First-principles data

r2SCAN predicts that a (010)-oriented ordered ThSi0.5Ge0.5 surface (Pmc21, no. 26) (t_film = 11.7 Å) has a work function φ of 3.31 eV.
PBE predicts that a (001)-oriented MnP-type palladium monogermanide surface (Pnma, no. 62) (t_film = 9.3 Å) has a work function φ of 4.25 eV.
PBEsol predicts that a (11-20)-oriented RuCoSi2Sb2 surface (R3m, no. 160) (t_film = 6.2 Å) has a work function φ of 4.67 eV.
Measurements on TaC (Fm-3m) find a work function of 3.93 eV (298 K). PBE gives a (110)-oriented rock-salt tantalum carbide surface (Fm-3m, no. 225) (t_film = 7.9 Å) a work function φ of 4.02 eV.
PBEsol gives a film with its surfaces parallel to the (010) planes of NbMn (t_film ≈ 11 Å, surface ∥ parent {110}_cubic, outermost Mn → Fe) a work function φ of 4.32 eV.
LDA predicts that a (010)-oriented CoWP surface (Pnma, no. 62) (t_film = 7.5 Å) has a work function φ of 5.10 eV.
r2SCAN gives a (101)-oriented tetragonal platinum(II) oxide surface (t_film = 8.0 Å) a work function φ of 5.52 eV.
rev-vdW-DF2 predicts that a (0001)-oriented Pt2Si3 surface (P63/mmc, no. 194) (t_film = 18.1 Å) has a work function φ of 4.51 eV.
PBEsol predicts that the (100) surface of SnSb (I-4m2) (11.9 Å film) has a work function φ of 4.25 eV.
Experimentally, the (110) surface of NiAl (Pm-3m) has a work function of 4.81 eV (CsCl structure (B2), (110) face, photoemission low-energy cutoff). PBE gives a (110)-oriented CsCl-type nickel monoaluminide surface (t_film = 6.1 Å) a work function φ of 4.72 eV.
PBE predicts that the (010) surface of TiNbMo2 (Imm2) (8.9 Å film) has a work function φ of 4.41 eV.
PBE gives an ultrathin sheet of Pb3CSe (P3m1, no. 156) (layer number N = 1) (remark: doubtful) a work function φ of 3.30 eV.